DFT results

crystal  space group  case  experimental value  functional  remark  highest zone-center phonon [cm⁻¹]
Sn3ZnO4  Pm, monoclinic  -  -  DFT-PBEsol  without LO-TO splitting  560
ordered MoGe0.5Si1.5  P4/mmm, tetragonal  -  -  PET-OMAD-S (machine-learned potential)  without LO-TO splitting  408
MnAu5  P-62m, hexagonal  -  -  PET-OMat-S (machine-learned potential)  without LO-TO splitting  154
strontium metatantalate  P4/mmm, tetragonal  -  -  DFT (r2SCAN)  without LO-TO splitting  911
ordered Cd0.25Hg0.5Zn0.25S  Cm, monoclinic  -1% uniaxial strain parallel to [100]  -  DFT (r2SCAN)  without LO-TO splitting  315
KLiSnS2  C2/m, monoclinic  -  -  hybrid DFT (HSE06)  without LO-TO splitting  451
K2CaIBr3  Cm, monoclinic  +2% uniaxial strain parallel to [010]  -  DFT (r2SCAN)  without LO-TO splitting  200
indium orthoniobate  Cmcm, orthorhombic  -  InNbO4 (P2/c): highest zone-centre phonon 817 cm⁻¹ (powder, Raman spectroscopy)  DFT-PBEsol  without LO-TO splitting  895